We ran r2SCAN on sodium peroxide (NaO) in P-62m, #189 and found that its lattice constant a is 6.144 Å, its unit cell dimension c is 4.425 Å, its calculated density is 2.686 g/cm^3, its mean nearest-neighbour distance is 1.939 Å and its shortest distance between sodium and a neighbouring atom is 2.296 Å. In the lab, it shows a = 6.22, c = 4.47 Å (diffraction) and a density of 2.6 g/cm³ (hexagonal).

When niobium phosphide (NbP) in P-6m2, #187 is calculated with optB88-vdW (remark: without LO-TO splitting), the highest optical phonon frequency at Γ is 352 cm⁻¹. As measured, NbP (non-centrosymmetric body-centred tetragonal (NbAs type), I41md) has a highest zone-centre phonon of 389.2 cm⁻¹ (single crystal, 300 K, polarized micro-Raman).

We ran SevenNet-l3i5 (machine-learned potential) on SnSiO4 in C2 (-1.5% biaxial strain in the (100) plane) and found that its E(ε) − E(0) is 1.338 meV atom⁻¹ and its mean biaxial stress (tension positive) is -0.743 GPa.

We ran MACE-MPA-0 (machine-learned potential) on Sr2ScNbO6 in I4/m, #87 and found that its lowest optical phonon frequency at Γ (imaginary shown as negative) is -63.66 cm⁻¹.

We ran PBEsol on YInSc5N7 in Cm, #8 (-2% biaxial strain parallel to (001)) and found that its calculated E_gap is 0.31 eV.

We ran LDA on Si7C6Ge in Imm2, #44 (under uniaxial strain of +1.6% in the [001] direction) and found that its average DOS within approximately ±0.4 eV of the Fermi level is 0.075 states/eV per atom.

We ran PET-MAD-S 1.6+D3(BJ) (machine-learned potential) on boron suboxide (B6O) in R-3m, #166 (under uniaxial strain of +1.6% in the [1-100] direction) and found that its cell volume per atom is 7.3 Å³/atom. Experimentally, unstrained B6O (R-3m) has a volume of 7.34 Å³/atom (diffraction).

When Zr4CBi4 in I4/mmm, #139 is calculated with HSE03, the calculated E_gap is 0.00 eV.

When ScAl3O6 in P-3m1, #164 (at 8 GPa) is calculated with LDA, the hole effective mass mh* harmonically averaged over directions is 0.812 m₀.

We ran AM05 on HfZrTi2O8 in Cmm2, #35 (remark: doubtful: the result may have an error that comes from the set-up or the analysis) and found that its me* is 1.81 m₀.

We ran PET-OMat-S (machine-learned potential) on Co2Ge in Pnma (+1% biaxial strain in the (010) plane) and found that its cell volume per atom is 11.7 Å³/atom.

When BaPbZr2O6 in Pmm2 is calculated with HSE06@PBE, the calculated E_gap is 4.93 eV.